DFT results

When TaSn2 (Fddd) is calculated with PBEsol, the volume is 22 Å³/atom. Measurements on TaSn2 (Fddd) find a volume of 22.04 Å³/atom (diffraction).